Q: What does MACE-MPA-0 (machine-learned potential) give for Cr2Fe3Co2 (space group Cm) (remark: doubtful: it relaxed to a cell whose proportions differ from the given one's by over 8%; without LO-TO splitting)?
A: The ω_max(Γ) is 284 1/cm.

Q: What does r²SCAN+D3(BJ) give for tungsten diselenide (WSe₂) (space group P6̄m2, no. 187) (P = 8 GPa)?
A: The average volume per atom is 19.8 Å3/atom.
As measured, WSe2 (P63/mmc) at ambient pressure has a volume of 20.26 Å³/atom (diffraction).

Task: estimate the DFT-PBEsol result for ordered CaZnS₁.₅Se₀.₅ (space group P3m1, no. 156).
Answer: effective mass of electrons 0.18 m_e

Q: What does DSH give for normal spinel magnesium aluminate?
A: The theoretical lowest direct band-gap energy E_dir is 9.041 eV and the median of the optical transition energies is 16.86 eV.

Q: What does PET-OMat-S (machine-learned potential) give for Ta₂W₂Co (space group I4/mmm, no. 139) (remark: not the ground state)?
A: The formation enthalpy is -0.08 eV/atom.

Q: What does OFR2 give for Pt₄Cu₃Al (space group I4/mmm, no. 139) ((001)-plane biaxial strain: +2%, cell clamped out of plane)?
A: The D(E) averaged from about 0.2 eV below to about 0.2 eV above EF is 0.394 states/eV per atom.

Task: estimate the DFT-PBEsol result for cadmium metaniobate (CdNb₂O₆) (space group C2/m, no. 12) (-2.4% biaxial strain parallel to (001)).
Answer: median of the optical transition energies 7.302 eV, total energy per atom referenced to zero strain 10.86 meV atom⁻¹ and average of the two in-plane principal stresses (tension taken as positive) -5.355 GPa

Task: estimate the DFT-r2SCAN result for ordered Ga₀.₆₂₅Al₀.₃₇₅Te₀.₁₂₅Se₀.₈₇₅ (space group P3m1, no. 156) (P = 6 GPa).
Answer: theoretical lowest direct band-gap energy E_dir 1.343 eV

Task: estimate the rMGGAC result for Cs2MoI3Br3 (space group P-3m1) (+2% biaxial strain in the (0001) plane) (remark: doubtful).
Answer: theoretical lowest direct band-gap energy E_dir 0.375 eV

Q: What does DFT-PBEsol give for Zn2SiO4-V (space group Imma) (-3.6% biaxial strain in the (100) plane, other dimensions held)?
A: The theoretical energy gap is 2.58 eV.
In the lab, unstrained Zn2SiO4 (willemite, R-3) shows a band gap of 5.4 eV.

Task: estimate the AM05 result for vanadium(III) fluoride (VF₃) (space group Pm3̄m, no. 221) (magnetic configuration: parallel).
Answer: net magnetization 0.50 μB per atom

Q: What does SG4 give for TiMn₄Al (space group F4̄3m, no. 216)?
A: The average volume per atom is 12.0 Å3/atom.

Q: What does DFT (LDA) give for TiRhPtZn (space group I4̄m2, no. 119)?
A: The D(E) averaged from about 0.4 eV below to about 0.4 eV above EF is 0.607 states/eV per atom.

Q: What does mTASK give for tetrabasic lead sulfate (Pb₅SO₈)?
A: The theoretical lowest direct band-gap energy E_dir is 3.922 eV.

Task: estimate the DFT-r2SCAN result for lithium ruthenate (Li₂RuO₃) (space group C2/m, no. 12) (C2 atomic arrangement with 50% mixed pairs).
Answer: density ρ 5.322 g/cm³, average nearest-neighbor distance 1.972 angstrom, length of lattice vector a 4.743 angstrom, cell length b 8.773 angstrom, lattice constant c 5.118 angstrom and conventional unit cell angle β 107.2 °
In the lab, Li2RuO3 (C2/m) shows a = 5.021, b = 8.755 Å (single crystal, 100 K, single-crystal diffraction, on the paper's own axes).

Q: What does DFT-r2SCAN give for K2Li4SbAs (space group Pmm2) (+2.25% biaxial strain in the (001) plane)?
A: The length of lattice vector a is 4.697 angstrom, the cell length b is 7.051 angstrom, the lattice constant c is 6.300 angstrom, the density ρ is 2.408 g/cm³, the average nearest-neighbor distance is 2.814 angstrom and the minimum distance from K to its nearest neighbors is 3.353 angstrom.

Q: What does v2-sregTM give for CoNiPt₆ (space group I4/mmm, no. 139)?
A: The D(E) averaged from about 0.2 eV below to about 0.2 eV above EF is 1.079 states/eV per atom, the spin polarization near the Fermi level is -7.88 % and the maximum atom-resolved spin moment is 2.010 μ_B.

Q: What does r²SCAN+D3(BJ) give for VZrPt2S8 (space group P3m1)?
A: The average volume per atom is 19.3 Å3/atom.

Task: estimate the TM result for palladium disulfide (PdS₂) (space group Pnnm, no. 58) (+1.2% biaxial strain parallel to (100)).
Answer: average volume per atom 17.6 Å3/atom
In experiments on unstrained PdS2 (Pbca), the volume is 18.99 Å³/atom (diffraction).

Q: What does PET-OMat-S (machine-learned potential) give for Nb₃Ru₄Ti (space group I4/mmm, no. 139)?
A: The VRH shear modulus G is 71.51 GPa, the VRH Young's modulus is 193.6 GPa, the elastic modulus C11 is 308.9 GPa, the elastic modulus C12 is 178.7 GPa, the elastic modulus C13 is 178.0 GPa and the elastic modulus C33 is 293.6 GPa.

Q: What does MACE-MPA-0+D3(BJ) (machine-learned potential) give for C₂₈H₁₈N₂O₂ (space group P2₁/c, no. 14) (remark: doubtful: it relaxed to a cell whose proportions differ from the given one's by over 8%)?
A: The average volume per atom is 9.9 Å3/atom.
In experiments on C28H18N2O2 (P21/c), the volume is 9.75 Å³/atom (296 K, diffraction).

Task: estimate the DFT (LDA) result for B₂PAs (space group P3m1, no. 156) (+1.2% biaxial strain parallel to (0001)).
Answer: theoretical lowest direct band-gap energy E_dir 2.224 eV

Task: estimate the DFT (LDA) result for portlandite (CaH₂O₂).
Answer: theoretical energy gap 4.10 eV

Task: estimate the DFT-r2SCAN result for ordered Al₀.₅Ga₀.₅N (space group R3̄m, no. 166) (remark: without LO-TO splitting).
Answer: ω_max(Γ) 716 1/cm